Simulation summary

| Formula | Symmetry | Method | Volume [Å³ per atom] | expt. |
|---|---|---|---|---|
| Cd2Hg2MgTe5 | I-4m2, no. 119 | r2SCAN | 35.0 | - |
| alpha-ZrS2O8 | - | r2SCAN | 11.8 | volume = 11.60 Å³/atom (diffraction) |
| Al2FeSc6 | Fm-3m, no. 225 | r2SCAN | 21.4 | - |
| HgGaAlSe4 | I-4 | r2SCANh | 26.0 | - |
| MoTl2KF6 | Fm-3m, no. 225 | r2SCAN+U | 18.6 | volume = 18.09 Å³/atom (diffraction) |
| SnLiF3 | P21/c, no. 14 | r2SCAN+rVV10 | 13.8 | - |
| Ti4K2O9 | C2/m, no. 12 | r2SCAN+rVV10 | 13.1 | - |
| BeCd4Se5 | I-4, no. 82 | HSE06 | 26.0 | - |
| NdBrF2 | P21/m, no. 11 | r2SCAN+rVV10 | 18.5 | - |
| NiMgAs2O7 | P21/c, no. 14 | r2SCAN+U | 12.1 | - |
| W3MoSe8 | P-6m2 | r2SCAN+rVV10 | 20.7 | - |
| ZnSr3ON2 | P4/mmm, no. 123 | r2SCAN | 18.4 | - |